Simulation summary

* O5 Ti2 V1 [C2/c, No. 15], point defect Vac<sub>O</sub><sup>0</sup> (next to 3 Ti and 1 V), 32-atom host supercell, chemical potentials taken from the elemental phases: DFT-PBEsol (remark: doubtful: it relaxed to a cell whose proportions differ from the given one's by over 8%) defect formation energy 5.44 eV
* Cd7 S1 Se2 Te4 [Cm, No. 8]: DFT-HSE06 computed widest gap near the Fermi level 1.272 eV, computed gap between filled and empty levels 1.272 eV
* A15 Mo<sub>3</sub>Ir: HSEsol density of states within about 0.4 eV of the Fermi level 0.898 states/eV per atom
* (101) Ag1 Bi1 O1 Se1 surface [P4/nmm, No. 129], 3.7 Å slab: DFT-r2SCAN electron affinity 3.30 eV
* Ag4 Lu1 [I4/m, No. 87]: DFT-PBEsol volume 18.0 Å³/atom; vs observed: volume = 18.50 Å³/atom (diffraction)
* Cd3 O4 Zn1 [Cmmm, No. 65], point defect V<sub>O</sub><sup>0</sup> (next to 4 Cd and 2 Zn), 32-atom supercell: r2SCAN0 computed widest gap near the Fermi level 1.755 eV, computed gap between filled and empty levels 1.755 eV; vs observed: undoped Cd3 O4 Zn1 (alloy, Fm-3m): optical gap = 2.8 eV
* FeN2 [Pnnm], (010) surface, 9.1 Å film: TM (remark: doubtful) work function 4.21 eV
* (001) Hg1 P2 surface [P4<sub>3</sub>2<sub>1</sub>2, No. 96], 9.8 Å slab: HSEsol electron affinity 3.31 eV
* Cu1 S3 Sn1 Y1 [Ama2, No. 40], point defect Co<sub>Cu</sub>, on 1 of 6 sublattice sites: DFT-HSE06 computed widest gap near the Fermi level 1.620 eV, computed gap between filled and empty levels 1.620 eV, net spin moment of the cell 2 μB, largest spin moment on one atom 1.868 μB
* Ba2 Mg1 Sn2 [C2/m, No. 12]: DFT-r2SCAN volume 35.4 Å³/atom
* In2Ga3As3Sb2 [Imm2], (100) surface, 8.5 Å film: DFT-HSE06 computed band gap 1.38 eV
* Ag4 Al7 Cu2 In1 [Pm, No. 6], two dopants in close proximity: r2SCAN+SOC density of states within about 0.4 eV of the Fermi level 0.321 states/eV per atom
* Gd1 Te6 Tl9 [I4/m, No. 87]: HSE06+SOC largest spin moment on one atom 6.850 μB, largest orbital moment on one atom, in size 0.012 μB
* Bi2 Cl1 O4 Tm1 [P4/mmm, No. 123]: DFT-HSE06 largest spin moment on one atom 1.975 μB
* (110) Ag1 Pd1 Zn2 surface [P4/mmm, No. 123], 8.0 Å slab: DFT-r2SCAN work function 4.47 eV
* O4 Sb1 Sc1 [C2/c, No. 15], point defect V<sub>Sc</sub><sup>0</sup>, 24-atom supercell: AM05 net spin moment of the cell 3 μB, largest spin moment on one atom 0.631 μB
* In4N3P [Pm], neutral N vacancy (site 1 of 3), 32-atom cell, from the pure elements: DFT-HSE06 (remark: doubtful: it includes the strain energy of another functional's geometry) defect formation energy 0.94 eV
* C1 Mn3 Zn1 [Pm-3m, No. 221], point defect P<sub>C</sub>, 25% P doping: HSE12s density of states within about 0.4 eV of the Fermi level 0.292 states/eV per atom, spin polarisation near the Fermi level -42.43 %, net spin moment of the cell 47.45 μB, largest spin moment on one atom 4.091 μB
* Hg5 Mg1 Se1 Te5 [P1, No. 1], point defect Sb<sub>Te</sub> (site 2 of 5), on 1 of 15 sublattice sites: r2SCAN+D3(BJ) substitution energy 1.05 eV
* SrCa3Mg4 [P4/mmm], neutral Ca vacancy (site 1 of 3), 32-atom cell: DFT-PBEsol density of states within about 0.4 eV of the Fermi level 0.890 states/eV per atom
* Au2 K1 P1 Se4 [I222, No. 23], point defect V<sub>Au</sub><sup>0</sup>, 32-atom supercell: DFT-PBEsol computed widest gap near the Fermi level 0.603 eV, computed gap between filled and empty levels 0.000 eV
* MoReSn2S8 [P-6m2]: r2SCAN-L (remark: doubtful: it includes the strain energy of another functional's geometry) energy of formation -0.37 eV/atom
* (101) Bi2 Fe1 surface [I4/mcm, No. 140], 8.7 Å slab: DFT-r2SCAN (remark: doubtful: it includes the strain energy of another functional's geometry) surface energy 0.31 J/m2
* YB6 [Pm-3m], Ga substituting for B, 1 in 24: HISS density of states within about 0.4 eV of the Fermi level 0.108 states/eV per atom